Computed values

Fe3PtB in Pm-3m, #221 by r²SCAN → density 10.41 g/cm³, energy above competing phases 325 meV/atom, cohesive energy 5.13 eV/atom, states at Fermi level 0.68 per eV per atom
UMoC2 in Pnma, #62 by r²SCAN → volume 12.7 Å³/atom [measured: volume = 12.54 Å³/atom (diffraction)]
Cs2V3F13 in I4mm by the learned potential PET-OMATPES, at its own relaxed structure and not DFT's → volume in a learned potential, at its own relaxed structure 16.86 Å³ per atom, formation energy in a learned potential, at its own relaxed structures -3.117 eV per atom, energy above rivals in a learned potential, at its own relaxed structures 74 meV per atom
Y3Au3Sb4 in I-43d, #220, compare: elements by GGA-PBEsol → volume in PBEsol 23.53 Å³ per atom, formation energy in PBEsol -0.885 eV per atom [measured: volume = 23.66 Å³/atom (diffraction)]
BaPt in P63/mmc, #194 by r²SCAN → formation energy -0.89 eV/atom
CsV(SO4)2 in P-3, #147 by r2SCAN+U → volume 15.3 Å³/atom
CsNbBr6 in F-43m by r²SCAN → volume 39.6 Å³/atom
Cs4FeS5 in P-1, #2 by r2SCAN+rVV10 → volume 33.3 Å³/atom
perovskite KCoF3 by r2SCAN+U → largest atomic moment 2.63 μB, magnetisation 0.00 T, lead of parallel spins over the best other order -45 meV per magnetic atom [measured: ordered moment = 3.33 μB (powder, for Co, neutron diffraction)]
BaPd2As2 in C2/m, #12 by r²SCAN → formation energy -0.83 eV/atom
Ag2LaLuS4 in P21, #4 by r²SCAN → theoretical band gap 2.23 eV
Na3Fe2O5 in P1, #1 by r2SCAN+U → largest atomic moment 3.92 μB, magnetisation 0.43 T, lead of parallel spins over the best other order -25 meV per magnetic atom